Simulation summary

Nd2Zn3Tl3 (Pmmm), +1.6% biaxial strain in (010), no Poisson relaxation / GGA-PBE / electronic density of states near the Fermi level (within about 0.2 eV) 1.317 states/eV per atom / electron spin polarization in an energy window around E_F 39.18 % / largest atomic spin magnetic moment 3.201 μB / E_strained − E_unstrained 3.171 meV/atom / mean biaxial stress (tension positive) 1.341 GPa
ordered Ba0.5Ca0.5SnO3 (Imm2) / MACE-MPA-0 (machine-learned potential) / average volume per atom 14 Å3/atom
AlB2-type ZrB2, uniaxial strain ε = +3.6% along [11-20] / PET-OMat-S (machine-learned potential) / E_strained − E_unstrained 18.50 meV/atom / uniaxial stress (+ tensile, − compressive) 15.55 GPa
MgCdHgSe3 (P3m1) / PBEsol+D3(BJ) / bulk modulus B_0 54 GPa
ordered GaTe0.5Se0.5 (P-3m1) / optB88-vdW / calculated E_gap 0.3 eV; vs observed: GaTe0.5Se0.5 (alloy, monoclinic, C2/m): band gap 1.8 eV (nanostructure, photoluminescence)
MoS2, free-standing 2D crystal / LDA / VBM depth below vacuum 6.0 eV
CuAu-I ordered InGaAs2 (P-4m2), at 3 GPa / GGA-PBEsol / (V − V_0)/V_0 -4.417 %
Fe7Co (Pmmm) / GGA-PBE (remark: doubtful) / average volume per atom 11 Å3/atom
YCdInO4 (R3m), at 7.5 GPa / PET-OMAD-S (machine-learned potential) / average volume per atom 14 Å3/atom
ordered InTe0.25Se0.5S0.25 (P3m1) / SevenNet-l3i5+D3(BJ) (machine-learned potential) / ΔH_f -0.4 eV atom⁻¹
ordered Zr0.25Ti0.75O2 (Pm) / GGA-PBE (remark: doubtful: it includes the strain energy of another functional's geometry) / ΔH_f -3.1 eV atom⁻¹
LaPd2Ge2 (I4/mmm) / LDA / electronic density of states near the Fermi level (within about 0.2 eV) 0.576 states/eV per atom